Simulation summary

Tl₂ZnGeSe₄ (I4̄2m, No. 121), (100) face, 11.9-Å-thick slab / LDA / E_vac − E_CBM: 5.22 eV
Mo₂S₂SeTe (P3m1, No. 156), neutral Te vacancy defect, cell size N_atoms = 24 / r²SCAN+rVV10 / computed energy gap between occupied and unoccupied states: 0.000 eV
InGa5As2P4 (P1) / r2SCAN (remark: doubtful: it includes the strain energy of another functional's geometry) / E_f: -0.45 eV atom⁻¹
IrNi2Cu (Pmmm), (110) surface, 8.5 Å film / optB86b-vdW / DOS within ~0.2 eV of EF: 1.556 states/eV per atom / spin polarization near the Fermi level: -18.43 % / maximum spin magnetic moment on a single atom: 0.374 μB
ordered AlTe₀.₅Se₀.₅ (P6̄m2, No. 187) / MACE-MPA-0+D3(BJ) (machine-learned potential) / E_f: -0.46 eV atom⁻¹
tetragonal gamma-LiAlO₂, (001) face, 4.7-Å-thick slab / PET-OMat-S (machine-learned potential) / surface energy γ: 1.57 J/m^2
Sb₂Se₂S (Pnma, No. 62) / LDA (remark: doubtful) / average electron effective mass: 0.32 m_e
NbMo₂CN₂ (P3m1, No. 156), (112̄0) face, 4.4-Å-thick slab / r2SCAN / DOS within ~0.2 eV of EF: 0.596 states/eV per atom
Y₂ScGaN₄ (C2/m, No. 12) / PBE (remark: doubtful: it includes the strain energy of another functional's geometry) / E_f: -1.22 eV atom⁻¹
LiVO₂ (R3̄m, No. 166), (112̄0) face, 6.9-Å-thick slab / PBEsol / surface energy γ: 1.59 J/m^2
Ga₆PAs₂Sb₃ (Pm, No. 6), neutral Sb vacancy defect (site 2 of 3), cell size N_atoms = 24 / PBE / mean outward relaxation of the nearest neighbours around the defect: -0.122 Å / maximum host-atom displacement: 0.644 Å
GaHg (P2₁3, No. 198), (001) face, 11.4-Å-thick slab / PBEsol / DOS within ~0.2 eV of EF: 0.318 states/eV per atom
PtAs₂ (P3̄m1, No. 164), neutral As on the Pt site, cell size N_atoms = 27 / PBE+D3(BJ) / mean outward relaxation of the nearest neighbours around the defect: 0.069 Å / maximum host-atom displacement: 0.119 Å
AgCu (C2/m, No. 12), (001) face, 4.3-Å-thick slab / EAM (force field) / surface energy γ: 1.20 J/m^2
rutile HfO₂, (001) face, 8.0-Å-thick slab / PBE / E_vac − E_CBM: 2.00 eV; vs lab value: HfO2 (phase not stated): electron affinity = 2.7 eV
K₂Na₂H₄SeS₃ (Cm, No. 8) / PET-OMat-S+D3(BJ) (machine-learned potential) / average volume per atom: 20.0 Å³/atom
PtSn₄ (Ccce, No. 68), (001) face, 12.8-Å-thick slab / r2SCAN (remark: doubtful: it includes the strain energy of another functional's geometry) / surface energy γ: 0.67 J/m^2
InN (F4̄3m, No. 216), (110) face, 10.6-Å-thick slab / HSE06 / VBM depth below vacuum: 5.86 eV
Ge₃Sn₂SiN₈ (Pm, No. 6) / PET-MAD-S 1.6 (machine-learned potential) / bulk modulus K: 137 GPa
PdTe₂ (Pa3̄, No. 205), Pt-for-Pd substitution, substituted fraction x = 1/8 / WC (remark: doubtful: it includes the strain energy of another functional's geometry) / ΔE_sub: 0.20 eV
Na2SbNbO6 (Fm-3m) / PBE / E_f: -2.04 eV atom⁻¹
TiSnS₃Se (P3m1, No. 156), As-for-Se substitution, substituted fraction x = 1/4 / PBE+D3(BJ) / ΔE_sub: 1.58 eV
fcc Yb (Fm-3m), (001) surface, 16.1 Å film / RPBE / computed VBM–CBM gap: 0.00 eV; vs lab value: bulk Yb (Fm-3m): band gap = 0 eV (a metal, no gap)
A15 Nb₃Al (Pm3̄n, No. 223) / PBEsol / E_f: -0.19 eV atom⁻¹; vs lab value: formation enthalpy = -77 kJ/mol (powder, 298 K, Knudsen effusion vapour pressure)